crystal; space group; system; method; remark; result; measured
LaLuGa2O6; I-42m, tetragonal; -; GGA-PBEsol; doubtful: the result may have an error that comes from the set-up or the analysis; average electron effective mass 0.51 mₑ; -
HfTaC2; P2/m, monoclinic; P2/m order; PET-MAD-S 1.6 (machine-learned potential); -; bulk modulus 237 GPa; -
TiO2; P6222, hexagonal; -; PET-MAD-S 1.6 (machine-learned potential); -; V/N 20 Å³/atom; TiO2 (P42/mnm): volume 10.38 Å³/atom (diffraction)
TaVO5; Pm, monoclinic; at 6 GPa; GGA-PBE; -; theoretical min. direct gap 1.307 eV; -
AsGaSc2N4; Pm, monoclinic; -; GGA-PBEsol; -; V/N 13 Å³/atom; -
W3Pt; Cmmm, orthorhombic; at 4.5 GPa; r²SCAN; -; "electronic density of states near the Fermi level (within about 0.2 eV) 0.490 states/eV per atom; mean magnitude of the group velocity on the Fermi surface 6.009 10⁵ m/s"; -
PbAu2Se4; I41/a; -; MACE-MPA-0 (machine-learned potential); without LO-TO splitting; highest optical phonon frequency at Γ 202 cm^-1; -
TiNi; P4/nmm, tetragonal; +1% biaxial strain in the (001) plane; GGA-PBEsol; -; "cell length a 3.092 Å; lattice constant c 5.556 Å; ρ 6.662 g/cm^3; nearest-neighbor distance averaged over all atoms 2.481 Å; minimum first-shell coordination distance d_min of Ti 2.481 Å; maximum first-shell Ti–neighbour separation r_max 3.092 Å"; unstrained TiNi (phase not stated): density 6.45 g/cm³ (near-equiatomic alloy)
SrFe2P4O14; P-1, triclinic; +1.5% biaxial strain in the (001) plane; vdW-DF-cx; not the ground state; theoretical energy gap 0.5 eV; -
tetragonal ZrO2; -; -2% biaxial strain in the (001) plane; GW (G₀W₀@PBE); -; theoretical energy gap 5.7 eV; unstrained ZrO2 (tetragonal, P42/nmc): band gap 5.8 eV
TaNi3GeSi3; Pm, monoclinic; -; MACE-MPA-0 (machine-learned potential); doubtful: it relaxed to a cell whose proportions differ from the given one's by over 8%; lowest optical-branch frequency at the BZ center (negative for an imaginary mode) 94.00 cm^-1; -
CoAl; Pm-3m, cubic; on the lattice of IrAl; GGA-PBEsol; -; "C44 85.20 GPa; highest spin magnetic moment among all atomic sites 0.000 μB; ν (Hill average) 0.186; longitudinal sound speed in the polycrystalline material 5.656 km s⁻¹; polycrystalline shear wave velocity 3.513 km s⁻¹; elastic-constant Debye temperature TD 485.7 K"; unstrained CoAl (Pm-3m): Debye temperature 630 K (calorimetric, adiabatic low-temperature calorimetry)
SnO2; Pbca, orthorhombic; -; MACE-MPA-0 (machine-learned potential); -; "arithmetic mean of the Voigt and Reuss shear moduli 70.05 GPa; Hill-averaged Young's modulus 182.2 GPa; ν (Hill average) 0.300; longitudinal sound speed in the polycrystalline material 6.206 km s⁻¹; polycrystalline shear wave velocity 3.314 km s⁻¹; elastic-constant Debye temperature TD 467.8 K"; "SnO2 (P42/mnm): shear modulus 98 GPa (polycrystal, ultrasonic), Young's modulus 263 GPa (298 K), Poisson's ratio 0.29 (298 K); SnO2 (rutile, P42/mnm): longitudinal speed of sound 6.91 km/s (polycrystal), transverse speed of sound 3.818 km/s (298 K, Hill average from single-crystal constants, ultrasonic pulse), Debye temperature 563 K"
ordered Si0.5Ge0.5; Imm2, orthorhombic; -1.6% uniaxial strain along [100]; PET-MAD-S 1.6 (machine-learned potential); -; V/N 21 Å³/atom; -
Cs4MgAs2Cl12; R-3m; +1% biaxial strain in the (10-10) plane, other dimensions held; PBE+D3(BJ); -; hole effective mass mh* harmonically averaged over directions 1.959 mₑ; -
antiperovskite Cr3GaN; Pm-3m, cubic; -; SCAN; -; formation energy from the elements -0.1 eV atom⁻¹; -
Tl6BiSbO6; Cm; -; GGA-PBE; -; average distance from the Bi site to its 3 nearest neighbors 2.109 Å; -
Ru; Fm-3m, cubic; at 4 GPa; r²SCAN; doubtful; mean magnitude of the group velocity on the Fermi surface 7.152 10⁵ m/s; -
TaVS8; P422; on the lattice of TaNbS8; GGA-PBEsol; doubtful; "electronic density of states near the Fermi level (within about 0.2 eV) 0.333 states/eV per atom; highest spin magnetic moment among all atomic sites 0.199 μB"; -
Li2Cu3F6; C2/m, monoclinic; -; GGA-PBE; -; magnetic moment 0.1 μB/atom; -
FeCdSb2S2; Pm, monoclinic; -; LDA; -; "ρ 6.673 g/cm^3; nearest-neighbor distance averaged over all atoms 2.382 Å; cell length a 5.209 Å; unit cell dimension b 3.697 Å; lattice constant c 6.154 Å; β (conventional cell) 92.09 degrees"; -
B3 MgTe; -; -; HSE06@PBE; -; theoretical energy gap 3.2 eV; band gap 3.5 eV (quoted in the Experimental column of Table 1)
ordered KCl0.5Br0.5; C2/m, monoclinic; +2.25% shear strain between [100] and [010]; optB88-vdW; -; average electron effective mass 0.40 mₑ; -
Zr2HfC3; P-3m1, trigonal; on the lattice of Zr2TiC3; GGA-PBE; -; "nearest-neighbor distance averaged over all atoms 2.293 Å; average distance from the Hf site to its 6 nearest neighbors 2.284 Å"; -